DFT results

[DFT (PBE)] Rh2Co7Ag3 (P3m1, #156) (remark: doubtful: it includes the strain energy of another functional's geometry): enthalpy of formation = 0.21 eV atom⁻¹
[DFT (PBE)] AlSb (F-43m), (110) surface, 15.2 Å film: electron affinity = 4.12 eV [observed: electron affinity = 3.6 eV ((110) face, photoelectric threshold minus the band gap)]
[DFT (PBEsol)] L11 PtPd(11-20) slab (R-3m, #166), 6.9 Å thin film: surface energy per unit area = 2.15 J/m2
[rev-vdW-DF2] TiSn3S8 (R-3m) (remark: doubtful: it includes the strain energy of another functional's geometry): enthalpy of formation = -0.69 eV atom⁻¹
[DFT (PBE)] L10 NiFe (P4/mmm), (101) surface, 16.5 Å film: surface energy per unit area = 2.14 J/m2
[PBE+D3(BJ)] α-TiCl3 (R-3): net magnetization = 0.25 Bohr magnetons per atom
[MACE-MPA-0 (machine-learned potential)] SnSiGe2 (Pmn21), neutral Ge-on-Si antisite, 32-atom cell, from the pure elements: defect formation enthalpy ΔH_f = -0.13 eV
[revPBE] PdNiSi2 (Pmn21), (100) surface, 10.2 Å film: density of states N(E) averaged over approximately E_F ± 0.2 eV = 0.381 states/eV per atom